Simulation summary

Formula & Symmetry & Case & Method & Remark & Volume [Å³/atom] & experiment \\
\hline
B2 RuAl & - & - & AM05 & - & 13 & volume = 13.39 Å³/atom (diffraction) \\
tetragonal SnBrCl & P4/nmm & - & SevenNet-l3i5 (machine-learned potential) & - & 31 & - \\
rhombohedral Cd7ZnS4Te4 & R3m & uniaxial strain ε = +3% along [0001] & DFT-PBE & - & 30 & - \\
Nb7MoN8 & Pmm2 & - & DFT-r2SCAN & - & 11 & - \\
trigonal MnFe2 intermetallic & P-3m1 & - & DFT-r2SCAN & - & 10 & - \\
B2 ZrRu & Pm-3m & - & DFT-PBEsol & - & 17 & volume = 17.21 Å³/atom (diffraction) \\
rhombohedral Fe2PBr & R-3m & external pressure of 6 GPa & revTPSS & - & 14 & - \\
half-Heusler LuNiBi & F-43m & - & DFT-r2SCAN & - & 21 & - \\
orthorhombic HfTiGe2 (hafnium titanium germanide) & Amm2 & - & DFT-PBEsol & - & 17 & - \\
hexagonal TiCo6Ge6 (titanium cobalt germanide) & P6/mmm & - & DFT-PBE & - & 13 & - \\
zinc-blende SnGe & - & - & SevenNet-l3i5 (machine-learned potential) & - & 29 & - \\
hexagonal Ge3Si3N8 & P-6 & - & DFT-r2SCAN & - & 11 & - \\
orthorhombic SrCaTiSnO6 & Pmmm & external pressure of 7.5 GPa & PET-OMAD-S+D3(BJ) (machine-learned potential) & - & 12 & - \\
orthorhombic AgCo3 intermetallic & Pmmm & - & PET-OMat-S (machine-learned potential) & - & 13 & - \\
Ti5Ge3 & P63/mcm & -1% biaxial strain in the (0001) plane & MACE-MPA-0 (machine-learned potential) & - & 16 & unstrained Ti5Ge3 (P63/mcm): volume = 16.06 Å³/atom (diffraction) \\
orthorhombic BaO2 (barium oxide) & Pnma & external pressure of 4.5 GPa & DFT-PBE & - & 16 & BaO2 (I4/mmm) at ambient pressure: volume = 16.33 Å³/atom (diffraction) \\
tetragonal Cd3S2Te & I4/mmm & - & DFT (LDA) & - & 22 & - \\
rhombohedral GaAl6N7 (gallium aluminum nitride) & R3m & external pressure of 10 GPa & SevenNet-l3i5+D3(BJ) (machine-learned potential) & - & 10 & - \\
tetragonal RuCu2Al6 intermetallic & I4/mmm & external pressure of 3 GPa & MACE-MPA-0 (machine-learned potential) & - & 16 & - \\
orthorhombic W5Mo2 intermetallic & Fmmm & +3% isotropic strain within the (001) plane & PET-OMat-S (machine-learned potential) & - & 17 & - \\
tetragonal LiLaSb2O7 & I-4m2 & -4.5% isotropic strain within the (001) plane & PET-OMat-S+D3(BJ) (machine-learned potential) & - & 13 & - \\
trigonal Se & P3_221 & - & DFT (LDA) & doubtful: it relaxed to a cell whose proportions differ from the given one's by over 8% & 23 & volume = 27.10 Å³/atom (diffraction) \\
orthorhombic BaSrZr2O6 (barium strontium zirconium oxide) & Amm2 & - & rigid-ion Morse (force field) & doubtful & 15 & - \\
tetragonal Pb4Al2TaNbO12 & I4/mmm & - & MACE-MPA-0 (machine-learned potential) & - & 13 & - \\
monoclinic Pb7SeTe6 & C2/m & +0.8% isotropic strain within the (001) plane & GFN1-xTB (tight binding) & - & 30 & - \\
monoclinic SnGe4C & C2 & - & SevenNet-l3i5 (machine-learned potential) & - & 20 & - \\
orthorhombic ZnGeN2 & - & +2.4% isotropic strain within the (001) plane & DFT-PBE & - & 12 & unstrained ZnGeN2 (Pna21): volume = 11.40 Å³/atom (diffraction) \\
tetragonal MgHg2Te3 (magnesium mercury telluride) & I-4m2 & uniaxial strain ε = -2.4% along [110] & DFT-PBEsol & - & 34 & - \\
orthorhombic MoWN2 (molybdenum tungsten nitride) & Pmm2 & - & DFT-r2SCAN & - & 10 & - \\
monoclinic HfZr2TiSe8 (hafnium zirconium titanium selenide) & P2/m & -0.5% isotropic strain within the (100) plane & r2SCAN+D3(BJ) & - & 24 & - \\
phoenicochroite (CrPb2O5) & - & - & DFT-PBEsol & - & 16 & volume = 16.03 Å³/atom (diffraction) \\
monoclinic Li4GeCO6 & C2 & external pressure of 4 GPa & DFT-PBEsol & - & 9 & - \\